compound & symmetry & case & functional & volume [Å³/atom] & experimental value \\
\hline
CdZnS2 & P-4m2 & - & PET-OMAD-S (machine-learned potential) & 21.8 & - \\
RuCo & P3m1 & -0.8% uniaxial strain parallel to [0001] & MACE-MPA-0 (machine-learned potential) & 12.5 & - \\
InGaB2N4 & P-42m & - & PBE & 9.4 & - \\
CoSi2 & P6/mmm & at 4 GPa & GFN1-xTB (tight binding) & 12.9 & CoSi2 (Fm-3m) at ambient pressure: volume = 12.87 Å³/atom (diffraction) \\
W2Cr & P-3m1 & - & PBE & 15.1 & - \\
HfPtSe$_{4}$ & P2/m & +1.6% equibiaxial strain in (100) & MACE-MPA-0+D3(BJ) (machine-learned potential) & 23.0 & - \\
Co$_{2}$Ir & I4/mmm & - & PBEsol & 11.8 & - \\
Al$_{2}$TaNbO$_{8}$ & Cm & -2.4% equibiaxial strain in (010) & SevenNet-l3i5 (machine-learned potential) & 11.8 & - \\
YCd & Pm-3m & - & MACE-MPA-0 (machine-learned potential) & 26.4 & volume = 25.72 Å³/atom (diffraction) \\
HfTi$_{2}$Ni$_{3}$Sn$_{3}$ & Imm2 & +1.6% uniaxial strain parallel to [001] & PBE & 18.2 & - \\
cubic SrTiO3 & Pm-3m & +2% biaxial strain in the (001) plane & PBE & 12.6 & unstrained SrTiO3 (Pm-3m): volume = 11.91 Å³/atom (diffraction) \\
Co3SeSi2S & R3m & - & PET-OMat-S (machine-learned potential) & 13.2 & - \\